Computed values

With PET-OMat-S (machine-learned potential), we obtain for ScRu2 in P63/mmc an atomic volume of 16.4 A^3/atom. Calculations on Sn2F3I in Cmcm (+0.5% uniaxial strain along [100]) with DFT (LDA) yield an atomic volume of 20.8 A^3/atom. As measured, unstrained Sn2F3I (Cmcm) has a volume of 22.97 Å³/atom (diffraction).